optB88-vdW predicts that TiSnSi₂O₈ [P3m1] (remark: doubtful: it includes the strain energy of another functional's geometry) has an enthalpy of formation of -2.4 eV/atom.

PBEsol predicts that the point defect V_Cd[0] in spinel cadmium indium oxide [Fd3̄m] (28-atom cell) has a calculated widest band gap in the vicinity of the Fermi level of 0.988 eV and a calculated energy gap between occupied and unoccupied states of 0.000 eV.

LDA predicts that the (0001) face of WCoAl [P3₁12] (8.5 Å film) has a work function of 4.8 eV.

LDA predicts that the (111) surface of TiGa3 [Pm-3m] (9.1 Å film) (remark: doubtful: it includes the strain energy of another functional's geometry) has a specific surface energy of 0.8 J/m2.

PBE+D3(BJ) gives a two-dimensional (2D) nanosheet of TiSn₂Se₆ [C2/m] (1 layer) a cleaving energy of 0.4 J/m2.

LDA gives the point defect Laᵢ[0] in lanthanum hexaboride [Pm3̄m] (28-atom cell) an electronic density of states near the Fermi level (within about 0.4 eV) of 0.232 states/eV per atom.

PBE predicts that a neutral Sb-on-Ge antisite in GeSb4Te4 [P-3m1] (36-atom cell) (remark: doubtful) has a total spin magnetic moment of the cell of 0.020 Bohr magnetons and a maximum atom-resolved spin moment of 0.001 Bohr magnetons.

Measurements on PbO2 (Pbcn) find a = 4.948, b = 5.951, c = 5.497 Å (diffraction, on the paper's own axes) and a density of 9.8 g/cm³ (α, columbite, X-ray density). PBEsol gives scrutinyite (plumbic oxide) a lattice parameter along the a axis of 5.066 Å, a b-axis lattice constant of 5.931 Å, a unit-cell parameter c of 5.478 Å, a theoretical density of 9.652 g/cm^3, a mean nearest-neighbour (NN) spacing of 2.144 Å and a closest atom–atom distance of 2.144 Å.

PBEsol predicts that the (100) face of TiVO₄ [P4̄2₁m] (4.6 Å film) has a magnetic moment per atom of 0.2 Bohr magnetons per atom.

LDA predicts that the point defect V_S[0] (site 3 of 3) in a sheet of W₄SeS₇ (36-atom cell) (remark: doubtful) has an ionization energy of 6.0 eV.

In experiments on BP (adamantine, F-43m), the band gap is 2.0 eV (300 K). HSE06@PBE gives wurtzite boron monophosphide [P6₃mc] a calculated widest band gap in the vicinity of the Fermi level of 1.756 eV and a calculated energy gap between occupied and unoccupied states of 1.756 eV.

r²SCAN gives the (110) surface of B2 CoAl [Pm-3m] (12.1 Å film) a work function of 4.9 eV.

PBEsol gives the point defect Ru_Co in CaF2-type cobalt disilicide (1 in 8) a substitution energy E_sub of 1.0 eV.

In the lab, RuB2 (Pmmn) shows a volume of 8.97 Å³/atom (diffraction). PBEsol predicts that RuB2 [Pmmn] has an atomic volume of 9 Å³ per atom.

GW (G₀W₀@PBEsol) predicts that Y₂AlGaO₆ [R3̄] has a calculated bandgap of 7.0 eV.

PBEsol predicts that Cd₄S₂TeSe [Pm] has an enthalpy of formation of -0.5 eV/atom.

PBEsol gives the point defect F_N (next to 3 Ti and 3 Zr) in Zr₂Ti₂CN₃ [R3̄m] (1 in 12) a substitution energy E_sub of -0.2 eV.

PBEsol predicts that the (112̄0) face of Ta₂CN [P3m1] (8.1 Å film) has an electronic density of states near the Fermi level (within about 0.2 eV) of 0.460 states/eV per atom.

In experiments on MgZnO2 (alloy, P63mc), the band gap is 4.5 eV (film). PBEsol gives the (110) face of MgZnO₂ [P4/mmm] (8.5 Å film) a calculated minimum direct band gap of 2.688 eV.

PBEsol gives IrNiGe₂ [P2₁/m] a lattice parameter along the a axis of 5.265 Å, a b-axis lattice constant of 3.603 Å, a unit-cell parameter c of 6.101 Å, a theoretical density of 11.37 g/cm^3, a mean nearest-neighbour (NN) spacing of 2.407 Å and a lattice angle β of the conventional cell of 90.06 deg.

HSE06 predicts that the (112̄0) face of RbLi₂H₃ [P3̄m1] (10.0 Å film) (remark: doubtful: the cells may differ in a second way, such as a distortion that only some of them made, so their differences needn't come from the stated change) has a calculated minimum direct band gap of 2.863 eV.

LDA gives a two-dimensional (2D) nanosheet of chromium thiobromide an ionization energy of 5.5 eV.

PBEsol predicts that the (11-20) surface of InGaPAs [R3m] (8.1 Å film) has a mean nearest-neighbour (NN) spacing of 2.429 Å, a film thickness measured between the outermost atomic centers of 7.097 Å and a closest atom–atom distance of 2.351 Å.

r²SCAN predicts that the point defect Si_As (site 1 of 2) in Rb₃As₅O₉ [P31m] (1 in 10) has a total spin magnetic moment of the cell of 1 Bohr magnetons and a maximum atom-resolved spin moment of 0.086 Bohr magnetons.